orthorhombic Al3BP3As [Pmm2], under biaxial strain of +1% in the (001) plane by GFN1-xTB (tight binding) => atomic volume 19.1 Å³/atom
tetragonal Hf3PtCu2 [P4/mmm] by r²SCAN+SOC => atomic volume 17.1 Å³/atom
orthorhombic In3AlP3As [Amm2] by PET-MAD-S 1.6 (machine-learned potential) => atomic volume 25.0 Å³/atom
LiZn2ScSe4 [I-42m] by DFT (PBEsol) => atomic volume 23.8 Å³/atom
trigonal Ga3Al2BAs6 [P3m1], under biaxial strain of -0.8% in the (0001) plane by GFN1-xTB (tight binding) => atomic volume 21.1 Å³/atom
cubic TaNiCuAl [F-43m] by SCAN => atomic volume 13.2 Å³/atom
tetragonal V7W [I4/mmm] by DFT (r2SCAN) => atomic volume 13.6 Å³/atom
monoclinic Cd2Zn3O5 [Cm], uniaxial strain ∥ [100]: -1.2% by DFT (r2SCAN) => atomic volume 13.3 Å³/atom
cubic ScWV4 [F-43m] by WC => atomic volume 14.8 Å³/atom
rhombohedral BSe [R-3m] by DFT (LDA) => atomic volume 15.8 Å³/atom
monoclinic V8Cr3W [C2/m] by MACE-MPA-0 (machine-learned potential) => atomic volume 13.2 Å³/atom
orthorhombic PtTe5 [Cmmm], under an applied pressure of 3 GPa by optPBE-vdW => atomic volume 28.9 Å³/atom
rutile HfO2 [P42/mnm] by DFT (LDA) => atomic volume 11.9 Å³/atom; vs observed: HfO2 (P21/c): volume 11.53 Å³/atom (diffraction)
monoclinic Ba4S3O [C2/m] by r²SCAN+rVV10 => atomic volume 28.9 Å³/atom
trigonal MnSnTaS6 [P3m1] by r²SCAN+rVV10 => atomic volume 20.3 Å³/atom
tetragonal BaFe2C2 [I4/mmm], under biaxial strain of -3% in the (001) plane by DFT (PBEsol) => atomic volume 13.0 Å³/atom
Cd5HgSe4Te2 [P3m1], +1.5% uniaxial strain along [11-20] by DFT (r2SCAN) => atomic volume 31.2 Å³/atom
monoclinic Ga3PAsSb [Cm] by DFT (PBEsol) => atomic volume 23.6 Å³/atom
tetragonal FeIr2Rh [I-4m2] by DFT (PBEsol) => atomic volume 13.3 Å³/atom
tetragonal GaNbO4 [I-4] by DFT (r2SCAN) => atomic volume 24.9 Å³/atom; vs observed: GaNbO4 (C2): volume 12.59 Å³/atom (diffraction)
hexagonal Sr2Ag2PAs [P-6m2], under an applied pressure of 3 GPa by TM => atomic volume 22.3 Å³/atom
tetragonal TaMoN [P4/nmm] by r²SCAN-L => atomic volume 12.5 Å³/atom; vs observed: volume 12.34 Å³/atom (diffraction)
orthorhombic Cs2Sn2Br4ClI [Amm2] by DFT (LDA) => atomic volume 36.6 Å³/atom
hexagonal Mo4AlSnC2 [P-6m2] by PET-OMAD-S (machine-learned potential) => atomic volume 13.8 Å³/atom